Calculated properties

LaRhTe (F-43m)
functional: PBE
theoretical band gap: 0.74 eV

nevskite (bismuth monoselenide) (P-3m1, No. 164)
functional: PBE
volume: 32.1 Å³ per atom
observed: BiSe (Fm-3m): volume = 26.87 Å³/atom (diffraction)

CuMnCrO4 (Imma, No. 74)
functional: r²SCAN+U
net magnetic moment: 0.86 μB per atom

V6O13 (Cm)
functional: r2SCAN
formation energy: -2.56 eV per atom
observed: V6O13 (C2/m): formation enthalpy = -1062 kcal/mol (298 K)

CaSiP (Pnma, No. 62)
functional: LAK
volume: 23.4 Å³ per atom

K2NiSb2 (Cmcm, No. 63)
functional: PBE
volume: 32.2 Å³ per atom

CsMn2F5 (I422, No. 97)
functional: r2SCAN
net magnetic moment: 0.00 μB per atom

TeSe2 (C2, No. 5)
functional: r²SCAN+rVV10
density: 5.49 g/cm³
energy above competing phases: -5 meV/atom
cohesive energy: 2.65 eV/atom

potassium aurate(III) (Pmmm, No. 47)
functional: r²SCANh
volume: 15.8 Å³ per atom
observed: volume = 15.75 Å³/atom (diffraction)

CaCdF4 (R-3m, No. 166)
functional: HSE06
theoretical least direct gap: 6.48 eV

NaAlSe2 (I4/mcm, No. 140)
functional: HSE06
theoretical least direct gap: 3.50 eV
density: 3.73 g/cm³
energy above competing phases: 28 meV/atom

KMnOF2 (I4/mcm, No. 140)
functional: r2SCAN
density: 3.84 g/cm³
energy above competing phases: 59 meV/atom
cohesive energy: 4.38 eV/atom

Sr3Mg2Cu2P4 (P-3m1, No. 164)
functional: r2SCAN
volume: 21.8 Å³ per atom

Li2O3(O2) (Cm, No. 8)
functional: r2SCAN
formation energy: -0.78 eV per atom

Cs2MnCrS4 (C2, No. 5)
functional: r²SCAN+rVV10
volume: 29.7 Å³ per atom

LuGaO3 (P63/mmc)
functional: r2SCAN
density: 8.16 g/cm³
energy above competing phases: 36 meV/atom
cohesive energy: 6.11 eV/atom
observed: LuGaO3 (phase not stated): density = 8.8 g/cm³

fluorite europium difluoride
functional: PBE
bulk modulus: 66 GPa
observed: bulk modulus = 64.4 GPa (fluorite, 300 K, adiabatic, ultrasonic pulse)

BeHF (C2/m, No. 12)
functional: r²SCAN+rVV10
density: 1.59 g/cm³
cohesive energy: 4.09 eV/atom

InPaO4 (C2/c, No. 15)
functional: a fit to the RPA's screening (on r²SCAN's bands)
inverse range of the screening: 1.44 Å⁻¹

strontium diiodide (Fm-3m, No. 225)
functional: HSE06
theoretical band gap: 4.01 eV

FeRh3PdAl3 (R-3m, No. 166)
functional: r2SCAN
formation energy: -0.86 eV per atom

NaMn2ScO6 (P21/m)
functional: r2SCAN
volume: 9.4 Å³ per atom

PdBr2 (R-3m)
functional: r²SCAN+rVV10
volume: 25.1 Å³ per atom
observed: PdBr2 (C2/c): volume = 27.39 Å³/atom (diffraction)

bismuth oxysulphide (Pnnm, No. 58)
functional: optB86b-vdW
volume: 17.8 Å³ per atom